With LDA, we obtain for L10 FeNi (P4/mmm) (-2% uniaxial strain along [110]) a DOS near EF (about ±0.2 eV) of 0.804 states/eV per atom, an avg. Fermi velocity vF of 3.625 10⁵ m/s, a spin polarization P close to the Fermi level of -4.37 %, a highest spin magnetic moment among all atomic sites of 2.290 μ_B, an E_strain of 2.084 meV atom⁻¹ and a σ_uniaxial (tensile > 0) of -3.067 GPa. As measured, unstrained Fe0.5Ni0.5 (alloy, Fm-3m) has an ordered moment of 2.6 μB (for Fe, neutron diffraction and magnetometry).

With LDA, we obtain for tetragonal Ti2Ni (I4/mcm, #140) a DOS near EF (about ±0.2 eV) of 1.436 states/eV per atom.

With PBE, we obtain for tetragonal RuNiCoAl2 (I4mm, #107) a DOS near EF (about ±0.2 eV) of 0.746 states/eV per atom, a spin polarization P close to the Fermi level of -51.59 % and a highest spin magnetic moment among all atomic sites of 1.738 μ_B.

Calculations on cubic lanthanum iron oxide (Pm-3m, #221) (pressure: 3 GPa) with PBEsol yield a DOS near EF (about ±0.2 eV) of 0.482 states/eV per atom, a spin polarization P close to the Fermi level of -65.35 % and a highest spin magnetic moment among all atomic sites of 2.348 μ_B. Experiment gives LaFeO3 (orthorhombic perovskite, Pnma) at ambient pressure an ordered moment of 4.6 μB (for Fe).